DFT results

- monoclinic HfVS₄ [Pc, #7]: PBEsol maximum atom-resolved spin moment 1.110 μB
- trigonal Tl₄Al₄P₄Sb₃As [P3m1, #156]: PBE atomic volume 28 A^3/atom
- trigonal MoCrC₂ [P3̄m1, #164]: PBEsol DOS within ~0.2 eV of EF 0.446 states/eV per atom, average band velocity magnitude at EF 2.988 10⁵ m/s, modulus of rigidity (Hill average) 242.0 GPa, E_VRH 592.7 GPa, single-crystal elastic constant C11 578.5 GPa, single-crystal elastic constant C12 204.3 GPa
- face-centered cubic Co, (111) facet, slab thickness = 8.1 Å: r2SCAN work function 5.1 eV; vs observed: Co (fcc, Fm-3m): work function 5 eV
- hexagonal ZrWN₂ [P6̄, #174]: r²SCAN+rVV10 DOS within ~0.4 eV of EF 0.154 states/eV per atom
- Al4TeSeS2 [P3m1], Sn substituting for Al (site 3 of 4), 1 in 16: PBE+D3(BJ) ΔE_sub 1.6 eV
- monoclinic WAs₂ [C2/m, #12], (110) facet, slab thickness = 6.2 Å: PBE DOS within ~0.2 eV of EF 0.655 states/eV per atom
- monoclinic CuInF₄ [C2/m, #12], Sn-on-In substitution (SnIn), 1/5 substitution: PBEsol (remark: doubtful) calculated largest energy gap near the Fermi level 0.270 eV
- GeSb2Se2Te2, Bi substituting for Te (3-fold site) in a sheet, 1 in 8: PBE a 4.152 Å, vertical distance between the top and bottom atoms 10.88 Å, mean dopant–neighbour distance over the 3 closest atoms 2.825 Å, relative change in area per atom 0.417 %
- Zr2Ti3 [Cm], neutral Ti vacancy (site 4 of 6), 30-atom cell: PBEsol average nearest-neighbor outward relaxation at the defect site 0.002 Å, max. displacement of host atoms 0.135 Å
- rhombohedral LiAgCl₂ [R3̄m, #166]: PBE (remark: doubtful: it includes the strain energy of another functional's geometry) ΔEf -1.1 eV per atom
- rhombohedral GaTe [R3m, #160], two-dimensional crystal, number of layers: 2: HSE06@PBE calculated energy gap 1.4 eV; vs observed: GaTe (C2/m): band gap 1.67 eV (nanostructure, 4 layers, room-temperature photoluminescence peak)
- cubic CdZnIn₄O₈ [F4̄3m, #216], neutral In vacancy (VIn), 28-site supercell, all Δμ = 0 relative to the elemental phases: MACE-MPA-0+D3(BJ) (machine-learned potential) ΔEf 8.2 eV
- zinc-blende InAs [F4̄3m, #216], (110) facet, slab thickness = 8.6 Å: MACE-MPA-0 (machine-learned potential) surface energy σ 0.5 J/m^2; vs observed: surface energy 0.43 J/m² (single crystal, (110) face, indentation)
- rhombohedral LiGaTe₂ [R3m, #160], Hg-on-Li substitution (HgLi), Hg doping level: 25%: WC calculated gap between the highest occupied and lowest unoccupied levels 0.000 eV
- orthorhombic ordered In₀.₈Ga₀.₂Sb [Imm2, #44], (100) facet, slab thickness = 4.6 Å: r2SCAN (remark: doubtful: it includes the strain energy of another functional's geometry) surface energy σ 0.4 J/m^2